Calculated properties

| Compound | Symmetry | Theory | Bulk modulus [GPa] | experiment |
|---|---|---|---|---|
| RbYTe2 (rubidium yttrium telluride) | R3m | PBEsol | 30 | - |
| LuRu2B2 (lutetium ruthenium boride) | I4/mmm | r2SCAN | 127 | - |
| AlAsO4 | Cmmm | PBEsol | 223 | AlAsO4 (low-quartz type, P3121): bulk modulus 36 GPa (single crystal, single-crystal X-ray diffraction in diamond-anvil cell) |
| SrGaSb | P3m1 | PBEsol | 41 | - |
| Sc3SnO | Pm-3m | LDA | 119 | - |
| InYOSe2 | P4/nmm | MACE-MPA-0 (machine-learned potential) | 67 | - |
| RbMg4SbBi2 | P4/mmm | LDA | 26 | - |
| Cr6S | P-31m | GAM | 204 | - |